Computed values

At the r²SCAN-L level, the lead zirconium hafnium oxide Pb₂ZrHfO₆ (R3m) (remark: doubtful) shows a hole eff. mass (directional harmonic avg.) of 0.917 m0.
At the r²SCAN+D3(BJ)-ATM level, Ba₂La₂O₂S₃ (C2/m) shows a one-third of the trace of the high-frequency dielectric tensor of 4.582 and a long-wavelength refractive index n∞ averaged over polarisation directions of 2.141.
At the GW (G0W0@HSE06) level, the strontium calcium bismuth sulfide Sr₂Ca₂Bi₂S (I4/mmm) (under uniaxial strain of -4.5% in the [001] direction, other dimensions fixed) shows a calculated bandgap of 1.14 eV.
As measured, MnO2 (phase not stated) has a band gap of 0.25 eV. According to DFT-PBEsol, MnO2 (Pnnm) has a calculated bandgap of 0.00 eV.
At the DFT-PBEsol level, the iron cobalt palladium nitride FeCo₂PdN (P4/mmm) shows a density of electronic states g(E) within roughly 0.2 eV on either side of the Fermi level of 0.913 states/eV per atom, a degree of spin polarisation around EF of -60.94 % and a highest spin moment of any atom of 2.508 Bohr magnetons.
At the DFT (LDA) level, the Mo-Pt-Co compound Mo₂PtCo (Pmm2) (remark: doubtful: it includes the strain energy of another functional's geometry) shows an E_f of -0.16 eV/atom.
At the HISS level, KLaSe2 (R-3m) shows a V/N of 32.4 Å³/atom.
According to DFT-PBEsol, MnTlAl2 (I4/mmm) (remark: not the ground state) has a C12 of 77.72 GPa, a C13 of 37.66 GPa, a C33 of 140.7 GPa, a C44 of 16.81 GPa, a highest spin moment of any atom of 2.567 Bohr magnetons and a Poisson's ratio (Voigt–Reuss–Hill average) of 0.340.
According to rVV10, ε-indium monoselenide (under uniaxial strain of +2.4% in the [0001] direction) has an E_strain of 1.538 meV per atom and an applied uniaxial stress (σ > 0 for tension) of 0.603 GPa.
At the DFT-r2SCAN level, KYIn₂I₅Cl (P1) shows a lowest zone-center optical phonon frequency (negative if imaginary) of 27.17 cm^-1.
According to DFT-r2SCAN, HgMg₄SSe₄ (R3m) has a lowest zone-center optical phonon frequency (negative if imaginary) of 22.25 cm^-1.
At the M05-2X level, Cd₂Zn₄SOTe₄ (C2) shows a calculated Eg (direct) of 3.313 eV.
According to SOGGA, CdHg₅S₄Te₂ (P3m1) has a V/N of 27.8 Å³/atom.
At the DFT-PBEsol level, Sc3GeS2 (P-3m1) shows an E_f of -1.62 eV/atom.
According to SevenNet-0 (machine-learned potential), GdAgO2 (R-3m) has an E_f of -2.23 eV/atom.
According to TM, the niobium cobalt palladium silicide NbCoPdSi₂ (I-4m2) has an E_f of -0.55 eV/atom.
At the DFT-r2SCAN level, B1 lead(II) sulfide (under uniaxial strain of +1% in the [110] direction) shows an E_strain of 0.532 meV per atom and an applied uniaxial stress (σ > 0 for tension) of 0.643 GPa.
At the PET-OMat-S+D3(BJ) (machine-learned potential) level, InAl3P4 (I-42m) shows an E_f of -0.48 eV/atom.
According to DFT-PBEsol, Sn3GeSe8 (C2) has a density ρ of 4.964 g/cc, a mean NN distance of 2.474 Å, a lattice parameter a of 8.268 Å, a b of 10.37 Å, a unit-cell edge length c of 8.281 Å and a cell angle beta (conventional cell) of 90.04 °.
At the DFT-r2SCAN level, the nickel aluminum carbide Ni₈Al₃C (P422) shows a density of electronic states g(E) within roughly 0.4 eV on either side of the Fermi level of 0.643 states/eV per atom.
In the lab, FeS2 (Pa-3) at ambient pressure shows a volume of 13.24 Å³/atom (diffraction). At the PET-MAD-S 1.6 (machine-learned potential) level, pyrite iron(II) disulfide (Pa-3) (at 5 GPa) shows a V/N of 12.7 Å³/atom.
At the DFT-r2SCAN level, the Sc-Pt compound Sc₃Pt₂ (P-3m1) shows a V/N of 20.3 Å³/atom.
According to WC, the Ta-W compound Ta₄W (R-3m) has a density of electronic states g(E) within roughly 0.2 eV on either side of the Fermi level of 1.096 states/eV per atom.
At the GFN1-xTB (tight binding) level, Al6As5Sb (P3m1) shows a lowest zone-center optical phonon frequency (negative if imaginary) of -31.54 cm^-1.